formula & space group & case & functional & remark & highest zone-center phonon frequency [cm⁻¹] & experiment \\
\hline
rock-salt InP & Fm-3m & - & HSE06 hybrid DFT & without LO-TO splitting & 152 & InP (zinc blende (B3), F-43m): highest zone-centre phonon = 306.9 cm⁻¹ (confocal micro-Raman) \\
Mg$_3$MoP$_4$ & Pmn2$_1$, orthorhombic & [100] axis strained uniaxially by -1% & r2SCAN meta-GGA & without LO-TO splitting & 428 & - \\
RbCaSbBr6 & P312 & - & HSE06 hybrid DFT & without LO-TO splitting & 209 & - \\
TaMo$_4$ & I4/m, tetragonal & - & EAM (force field) & without LO-TO splitting & 253 & - \\